Calculated properties

Task: estimate the r²SCAN result for BiInTe (P21/m, No. 11).
Answer: ΔE_f -0.3 eV/atom

Q: What does r²SCAN give for CaPt2Zn4 (P42/mnm)?
A: The modulus of rigidity is 29 GPa and the Young's modulus of elasticity is 79 GPa.

Task: estimate the HSE06, as a correction to r²SCAN+rVV10 result for the (1 1 0) zinc-blende aluminum antimonide surface (against: CdTe).
Answer: E_vac − E_VBM (HSE06) 5.16 eV and electron affinity (EA) from the HSE06 hybrid functional 3.46 eV
As measured, it has an ionisation energy of 5.22 eV (single crystal, (110) face, 2e+17 carriers per cm³, 300 K, p-type, photoemission threshold) and an electron affinity of 3.65 eV (single crystal, (110) face, photoelectric threshold minus gap).

Task: estimate the r²SCAN result for LaAuTe2 (Pbcm, No. 57).
Answer: density 8.20 g/cm3, decomposition energy (negative if stable) 3 meV atom⁻¹ and cohesive energy (E_coh) 4.19 eV/atom

Q: What does r²SCAN give for CeNi (Cmcm, No. 63)?
A: The modulus of rigidity is 14 GPa and the Young's modulus of elasticity is 40 GPa.

Q: What does r²SCAN+rVV10 give for B3 magnesium telluride?
A: The ΔE_f is -1.0 eV/atom.
Experiment gives MgTe (wurtzite (B4), P63mc) a formation enthalpy of -208 kJ/mol (298 K).

Task: estimate the r²SCAN result for the (0 1 2) Mn2Co2GaGe surface (Pmc21, No. 26).
Answer: specific surface energy 1.5 J m⁻²

Q: What does r²SCAN give for Mg3Cu3Ga8 (Immm, No. 71)?
A: The density is 5.98 g/cm3, the decomposition energy (negative if stable) is 31 meV atom⁻¹, the cohesive energy (E_coh) is 2.95 eV/atom and the electronic density of states at the Fermi level N(E_F) is 0.20 per eV per atom.

Q: What does DD-r²SCANH with spin-orbit coupling give for perovskite calcium zirconium sulfide?
A: The calculated bandgap is 2.2 eV.

Q: What does r²SCAN give for the (010) surface of Pb3O2Br2 (C2/m)?
A: The r2SCAN E_ads(NH3, molecular) is -0.69 eV.

Task: estimate the r²SCAN result for the (001) surface of ErPt (Pnma).
Answer: WF 3.3 eV

Task: estimate the r²SCAN result for the (102) surface of GdCuSb2 (P4/nmm).
Answer: WF 4.1 eV

Task: estimate the the study of a defect in HSE06 (with r²SCAN's lattice and size correction) result for the H_i defect in HgGa4Sb4Te (R3m, No. 160).
Answer: HSE06 formation energy of H_i⁺ at the VBM (H2 gas reference) 1.36 eV

Q: What does GGA-PBEsol give for LaNiBiO (P4/nmm, No. 129)?
A: The ΔE_f is -1.6 eV/atom.

Q: What does a hybrid's calculation of manganese's light (HSE06 ΔSCF on r²SCAN+U's structure, scaled to measurement) give for MgCd2SeS2 (Cc, No. 9)?
A: The Mn²⁺ emission energy is 2.16 eV.

Task: estimate the r²SCAN result for Ba4PtTi3O12 (R-3m).
Answer: magnetization M 0.0 Bohr magnetons per atom

Task: estimate the GGA-PBEsol result for the (0001) YHf2N3 surface (P-3m1, No. 164).
Answer: specific surface energy 2.4 J m⁻²

Task: estimate the r²SCAN+rVV10 result for the (0 0 1) face of BaTi4O9 (barium tetratitanate) (Pmmn, No. 59).
Answer: IP 7.5 eV

Task: estimate the r²SCAN+rVV10 result for Sc5SbTe4 (I4/m, No. 87).
Answer: elongation of the equilibrium crystal shape 1.02, ECS flatness 1, area-averaged γ of the equilibrium crystal shape (ECS) 0.63 J m⁻², nanoparticle formation energy (size 5 nm) -1.139 eV/atom and sphericity of the equilibrium crystal shape 0.84

Task: estimate the r²SCAN result for SrMg4Zn (Pmma, No. 51).
Answer: modulus of rigidity 18 GPa and Young's modulus of elasticity 46 GPa

Q: What does r²SCAN+rVV10 give for Na2SrNb2O7 (I4/mmm, No. 139)?
A: The calculated direct band gap is 2.36 eV.

Task: estimate the r²SCAN result for the (2 0 1) La2O surface (P4/mmm, No. 123).
Answer: specific surface energy 0.9 J m⁻²

Task: estimate the r²SCAN result for the (1 0 1) PbCd11(CN2)12 surface (C2/m, No. 12).
Answer: specific surface energy 0.4 J m⁻²

Q: What does GW (G0W0@r²SCAN) give for SmOF (samarium oxyfluoride) (R-3m, No. 166) (remark: 4f levels left out)?
A: The calculated bandgap is 7.2 eV.

Q: What does r²SCAN give for the (0 0 1) NbRu surface (P4/mmm, No. 123)?
A: The WF is 3.9 eV.

Q: What does r²SCAN give for Ta5Ga3 (I4/mcm)?
A: The elongation of the equilibrium crystal shape is 1.03, the ECS flatness is 1, the percentage of total facet area from the dominant form in the equilibrium morphology is 36.9 %, the area-averaged γ of the equilibrium crystal shape (ECS) is 2.46 J m⁻², the nanoparticle formation energy (size 5 nm) is -0.008 eV/atom and the sphericity of the equilibrium crystal shape is 0.97.

Q: What does r²SCAN give for the (010) surface of TaNb2W2 (Cmcm) (remark: on the Nb side of (010), next to Nb)?
A: The energy of dissociatively adsorbed H2 with adjacent fragments, using the r²SCAN functional is -1.95 eV.

Task: estimate the r²SCAN result for the neutral V_Cd defect in KAuCd2 (Cmcm, No. 63).
Answer: net moment change per monovacancy (ΔM_vac) 0.00 Bohr magnetons

Task: estimate the r²SCAN result for Pb15Zr16ReO48 (Cm, No. 8).
Answer: volume 14 Å^3/atom

Task: estimate the r²SCAN result for spinel MgGa2O4 (Fd-3m).
Answer: density 5.22 g/cm3, decomposition energy (negative if stable) 20 meV atom⁻¹ and cohesive energy (E_coh) 5.05 eV/atom
Measurements on it find a density of 5.298 g/cm³ (spinel, X-ray density).

Task: estimate the r²SCAN result for the (2 2 1) TaZn2Al surface (P4/mmm, No. 123).
Answer: WF 4.4 eV

Task: estimate the HSE result for chalcopyrite MgSnP2.
Answer: calculated direct band gap 2.11 eV and calculated E_g^SOC 2.09 eV